First-principles data

With PBE, we obtain for a Pb dopant on an Al site (Pb(Al)) (next to 8 Al and 4 Ta) in intermetallic TiTaAl6 [P4/mmm] (substituted fraction x = 1/24) a substitutional energy of 2.45 eV.

With PET-OMAD-S (machine-learned potential), we obtain for the (110) face of ordered W0.5Mo0.5 [P4/mmm] (4.5 Å slab) a surface energy σ of 3.12 J m-2.

Calculations on a neutral Li monovacancy (V(Li)) in lithium iron phosphide LiFeP [P4/nmm] (24-atom supercell, referenced to the pure elements) with PBEsol yield a defect formation enthalpy ΔHf of 1.73 eV.

With SevenNet-l3i5 (machine-learned potential), we obtain for Re3MoS3Se2Te3 [Cm] (remark: doubtful: it includes the strain energy of another functional's geometry) a mixing energy relative to Mo4S3Se2Te3 and Re4S3Se2Te3 in the Cm structure of -18.83 meV/atom.

Calculations on caesium dihydrogen arsenate (CsH2AsO4) [P2_1/m] with PBEsol yield an E_form of -1.44 eV/atom.

With PBEsol, we obtain for B2 ruthenium monoaluminide a volume per atom of 13.2 Å³/atom. When it is measured, the volume is 13.39 Å³/atom (diffraction).

With LDA, we obtain for the (110) face of intermetallic RuNi [P4/mmm] (9.1 Å slab) (remark: doubtful: it includes the strain energy of another functional's geometry) a surface energy σ of 3.11 J m-2.

With PET-OMAD-S (machine-learned potential), we obtain for the sodium scandium zinc nitride NaScZn4N4 [P2/m] a volume per atom of 11.2 Å³/atom.